Computed values

compound & symmetry & case & functional & result & lab value \\
\hline
HfZr$_3$O$_8$ & P$\bar{4}$m2 & +2.4% [001] uniaxial strain & PBE & average electron effective mass 0.96 mₑ & - \\
InGaSe$_2$ & R3m & - & HSE06@PBE & calculated direct gap E$_g$,dir 0.947 eV & - \\
Ru$_3$AuAlB$_7$ & Pm & under biaxial strain of +2% in the (001) plane, other dimensions fixed & PBE & electronic density of states near the Fermi level (within about 0.4 eV) 0.299 states/eV per atom & - \\
MgZn$_3$SSe$_3$ & Pm & under biaxial strain of +1% in the (001) plane & LDA & mean atomic volume 21.9 Å³ per atom & - \\
CoPtFe & I4mm & - & PET-OMat-S (machine-learned potential) & K$_0$ 182 GPa & - \\
AlB5N3P3 & Cm & -0.8% biaxial strain in the (001) plane & PET-OMAD-S+D3(BJ) (machine-learned potential) & mean atomic volume 11.5 Å³ per atom & - \\
BST 50/50 & P4/mmm & under biaxial strain of +0.75% in the (001) plane & LDA & lattice strain perpendicular to the (001) planes -0.464 % & - \\
KLiTa$_2$O$_6$ & R32 & - & PBEsol & E$_f$ -2.71 eV/atom & - \\
germanium(IV) sulfide & I$\bar{4}$2d & using the SiS$_2$ cell parameters & HSE06@PBE & calculated bandgap energy 3.09 eV & unstrained GeS2 (amorphous): optical gap = 3.07 eV (298 K, Tauc gap) \\
CaPbAl$_4$S$_8$ & P422 & - & PET-MAD-S 1.6 (machine-learned potential) & E$_f$ -1.39 eV/atom & - \\
CuBr2 & P-3m1 & - & rev-vdW-DF2 & crystal density 5.323 g/cc; mean NN distance 2.579 Å; a-axis length 3.699 Å; lattice constant c 5.880 Å; mean distance between the copper site and the 6 closest atoms 2.579 Å & CuBr2 (phase not stated): density = 4.71 g/cm³ (monoclinic crystals) \\
TaMoN$_2$ & C2/m & -2.4% [010] uniaxial strain & PBE & a-axis length 12.66 Å; length of lattice vector b 2.840 Å; lattice constant c 7.697 Å; crystal density 12.17 g/cc; mean NN distance 2.188 Å; shortest Ta–X distance (X in the first shell) 2.180 Å & - \\
CdZnS$_2$ & P$\bar{4}$m2 & - & PBE & mean atomic volume 23.1 Å³ per atom & - \\
Zn4Te3S & Cm & - & HSE06@PBE & calculated bandgap energy 1.50 eV & - \\
Na2MnCl4 & Pbam & spins ferromagnetic & PBE & total magnetic moment per atom 0.71 μB/atom & - \\
pyrite-type germanium oxide & - & - & PBE & mean atomic volume 9.0 Å³ per atom & GeO2 (P42/mnm): volume = 9.23 Å³/atom (diffraction) \\